At the PBE level, Fe3CrO6 in R3, no. 146 (biaxially strained by -1% in the (0001) plane) shows a mean atomic volume of 9.9 Å^3/atom.

At the PET-OMat-S (machine-learned potential) level, ordered Sn0.75Si0.25O2 in R-3, no. 148 (biaxially strained by -1.5% in the (10-10) plane) shows a mean atomic volume of 10.2 Å^3/atom.

According to PBE+D3(BJ), Se (elemental selenium) in Pm-3m, no. 221 has a mean atomic volume of 21.8 Å^3/atom. When Se (P21/c) is measured, the volume is 29.81 Å³/atom (299 K, diffraction).

At the PBE+D3 level, Sr2ZnBi2 in Ibam (+2.4% uniaxial strain along [001]) shows a mean atomic volume of 34.4 Å^3/atom.